| Formula | Symmetry | System | expt. | Functional | Result |
|---|---|---|---|---|---|
| PdZnIn₄ | P4/mmm, No. 123 | - | - | GGA-PBEsol | wavenumber of the lowest-lying optical phonon at the Brillouin zone centre (negative if imaginary) 72.54 cm⁻¹; phonon contribution to the basal-plane electrical resistivity at 300 K 7.813 micro-ohm cm; c-axis electron-phonon resistivity at 300 K 8.268 micro-ohm cm; λep 0.368; electron mean free path λ (300 K) 14.70 nm |
| Sr2NiCuP2 | P-6m2 | - | - | HSE | wavenumber of the lowest-lying optical phonon at the Brillouin zone centre (negative if imaginary) 93.79 cm⁻¹ |
| Nb₅VAl₂ | I4/mmm, No. 139 | - | - | TM | average DOS within approximately ±0.4 eV of the Fermi level 0.738 states/eV per atom; ΔH_mix relative to V₃Al (P4/mmm) and Nb₃Al (P4/mmm) 26.33 meV/atom |
| RbMnSe₂ | I-4m2, No. 119 | - | - | DFT-LDA | E_form -0.64 eV/atom |
| CsBrF₂ | R-3m, No. 166 | +0.75% (0001) biaxial strain | - | GGA-PBEsol | cell volume per atom 23.4 Å3/atom |
| LaAuAl₅ | P4/mmm, No. 123 | - | - | SCAN+rVV10 | E_form -0.44 eV/atom |
| BaSe₃ | Cmcm, No. 63 | - | BaSe3 (P-421m): volume 28.15 Å³/atom (diffraction) | HSE12s | cell volume per atom 34.4 Å3/atom |
| Ge2Si | Imma | - | - | HSE | calculated VBM–CBM gap 0.99 eV |